MgZnSi2O6 (#26) by DFT (PBE) => volume 8 Å³/atom
SrPbBr4 (P4/nmm) by rev-vdW-DF2 => volume 32 Å³/atom
TiW2NbO8 (#35) by PET-OMat-S (machine-learned potential) (remark: doubtful: it relaxed to a cell whose proportions differ from the given one's by over 8%) => volume 12 Å³/atom
SnO2 (tin(IV) oxide) (#180) by rigid-ion Morse (force field) => volume 24 Å³/atom; vs experiment: SnO2 (P42/mnm): volume = 11.91 Å³/atom (diffraction)
Ti5MoC6 (C2/m) by DFT (r2SCAN) => volume 10 Å³/atom
WRuN (#129), uniaxial [100] strain of +2.4% by DFT (r2SCAN) => volume 12 Å³/atom
HfZr3O8 (#1) by DFT (PBE) => volume 12 Å³/atom
WMoS2Se2 (#156) by GFN1-xTB (tight binding) => volume 18 Å³/atom
LaIr2Si2 (#129), uniaxial [001] strain of +2% by PET-MAD-S 1.6 (machine-learned potential) => volume 18 Å³/atom; vs experiment: unstrained LaIr2Si2 (I4/mmm): volume = 17.18 Å³/atom (diffraction)
Cd2ZnS3 (I-4m2) by AM05 => volume 23 Å³/atom
BiSbSTe2 (#8), under biaxial strain of +0.8% in the (100) plane by PET-OMat-S+D3(BJ) (machine-learned potential) => volume 30 Å³/atom
cubic double perovskite barium yttrium niobate by DFT (PBEsol) => volume 15 Å³/atom; vs experiment: volume = 14.99 Å³/atom (diffraction)
LaTaP2Cl2 (#166), pressure: 6 GPa by DFT (r2SCAN) => volume 21 Å³/atom
TiWO5 (#107), pressure: 6 GPa by DFT-LDA => volume 16 Å³/atom
Pt4Pd (#12), under biaxial strain of -1% in the (001) plane by MACE-MPA-0 (machine-learned potential) => volume 16 Å³/atom
ZrGeSi2O8 (#12), under biaxial strain of +2.4% in the (001) plane by PET-OMAD-S (machine-learned potential) => volume 10 Å³/atom
InGaTe2 (#140), under biaxial strain of +1.2% in the (001) plane by DFT (PBE) => volume 32 Å³/atom
Be5Hf (#191) by PET-MAD-S 1.6 (machine-learned potential) => volume 10 Å³/atom
Pt3Ga7 (#229) by SevenNet-0 (machine-learned potential) => volume 18 Å³/atom
LaAlO3 (lanthanum aluminium oxide) (#156) by DFT (PBE) => volume 14 Å³/atom; vs experiment: LaAlO3 (Pm-3m): volume = 11.08 Å³/atom (diffraction)
Ta2NbSi6 (#21), under biaxial strain of -1% in the (001) plane by CHGNet 0.3.0 (machine-learned potential) => volume 15 Å³/atom
CaSrZr2O6 (#123) by rigid-ion Morse (force field) => volume 14 Å³/atom
CrNb2CN2 (#71) by PET-OMat-S (machine-learned potential) => volume 11 Å³/atom
RbOs2O6 (#227), under biaxial strain of +1% in the (001) plane by DFT (PBEsol) => volume 15 Å³/atom; vs experiment: unstrained RbOs2O6 (Fd-3m): volume = 14.34 Å³/atom (2 K, diffraction)